DFT results

[LDA] monoclinic ordered Hg0.75Cd0.25Te (Pc): volume = 32.6 Å3/atom
[HSE06] orthorhombic CuGeO3 (Pmma), P dopant on a Ge site, 1 in every 6 substituted (remark: not the ground state; doubtful: the moment doesn't fit the electron count, so bands are partly filled on this k-mesh): calculated largest gap near EF = 2.874 eV, calculated HOMO-LUMO energy gap ΔEHL = 0.000 eV, total magnetic moment per cell = 5.25 μ_B, highest spin magnetic moment among all atomic sites = 0.773 μ_B [measured: undoped CuGeO3 (orthorhombic chain germanate, Pmma): band gap 3.5 eV (optical absorption)]
[HSE06] tetragonal gadolinium copper germanide (GdCu2Ge2) (I4/mmm): magnetic moment = 1.41 Bohr magnetons per atom
[r²SCAN+rVV10] monoclinic niobium nickel antimonide (Nb3Ni5Sb5) (C2), Mo dopant on a Nb site (site 1 of 2), 1 in every 6 substituted: substitutional energy = 1.62 eV